| formula | space group | system | theory | remark | average volume per atom [Å^3/atom] | experiment |
|---|---|---|---|---|---|---|
| Rb2LiIrI5Br | Cm | - | DFT (r2SCAN) | - | 38 | - |
| Li2PbGeS3Se | Cm | biaxial ε_∥ = -1%, (010) plane | DFT (PBEsol) | - | 21 | - |
| CaMgCu | I4mm | - | PET-OMat-S (machine-learned potential) | - | 22 | - |
| Ba3Sr | P-6m2 | - | DFT (r2SCAN) | - | 64 | - |
| NbRuNiCu | Pmmm | - | TM | - | 13 | - |
| Pd3PtAg2S6 | P-3m1 | - | DFT (PBEsol) | - | 18 | - |
| FeSi-type ruthenium monosilicide | P213 | +1% uniaxial deformation along [110] | DFT (r2SCAN) | - | 13 | - |
| BaCdTiSe4 | P4/nbm | - | r2SCAN+SOC | - | 32 | - |
| Pd4In3GaSn4 | P-43m | - | DFT (PBEsol) | - | 21 | - |
| Zn3Al | Imm2 | - | DFT (PBEsol) | - | 15 | - |
| ZnHfBi | P4/nmm | - | PET-OMat-S (machine-learned potential) | - | 23 | - |
| GaCuO2 | C2/m | - | MACE-MPA-0+D3(BJ) (machine-learned potential) | - | 11 | GaCuO2 (R-3m): volume 11.32 Å³/atom (diffraction) |
| Mg2SeTe | P4/mmm | - | DFT (LDA) | - | 22 | - |
| lime (calcium oxide) | - | - | DFT (LDA) | - | 13 | volume 13.97 Å³/atom (293 K, diffraction) |
| MgO2 (magnesium peroxide) | Pa-3 | biaxial ε_∥ = -3%, (001) plane | PET-OMat-S (machine-learned potential) | - | 9 | - |
| Mg3BN3 | P4/mmm | -1.5% biaxial strain in the (001) plane | PET-OMat-S (machine-learned potential) | - | 11 | unstrained Mg3BN3 (P63/mmc): volume 12.46 Å³/atom (diffraction) |
| RhAsS | P213 | - | DFT (LDA) | - | 16 | - |
| In3GaSb4Se4 | Cm | - | PET-OMAD-S+D3(BJ) (machine-learned potential) | - | 29 | - |
| SrHgIn2Ge | I4mm | - | PET-MAD-S 1.6 (machine-learned potential) | - | 26 | - |
| hexagonal hafnium diboride | - | - | SCAN | - | 10 | volume 9.90 Å³/atom (diffraction) |
| Ca2CoNi2 | C2/m | - | DFT (r2SCAN) | not the ground state | 18 | - |
| Hf2TiPt9 | P-3m1 | - | HISS | - | 16 | - |
| Ag3SbO4 | P-43n | - | AM05 | - | 15 | - |
| SnF4 (tin(IV) fluoride) | I-43m | - | PBEsol+D3 | - | 13 | SnF4 (I4/mmm): volume 13.01 Å³/atom (diffraction) |